Simulation summary

PBE gives tetragonal Al2Ga3InN6 (P-4m2, no. 115) (-1.5% biaxial strain parallel to (001)) an average volume per atom of 11.8 Å³/atom. MACE-MPA-0 (machine-learned potential) predicts that monoclinic Cr2FeSe4 (C2/m, no. 12) (-3% biaxial strain parallel to (010)) has an average volume per atom of 18.4 Å³/atom. PBEsol gives tetragonal PbSn2Si5 (P-42m, no. 111) an average volume per atom of 25.5 Å³/atom. r²SCAN predicts that monoclinic SnZnPd2La2 (Pc, no. 7) (+2.4% biaxial strain parallel to (100)) has an average volume per atom of 23.8 Å³/atom. PBE predicts that ilmenite zinc tin trioxide has an average volume per atom of 11.9 Å³/atom. PW91 gives L12 Cu3Pd an average volume per atom of 12.7 Å³/atom. In the lab, it shows a volume of 12.56 Å³/atom (diffraction). WC predicts that trigonal TaSiCSn (P3m1, no. 156) (at a pressure of 10 GPa) has an average volume per atom of 15.6 Å³/atom. AM05 gives TlBiSSe (C2/m) an average volume per atom of 28.4 Å³/atom.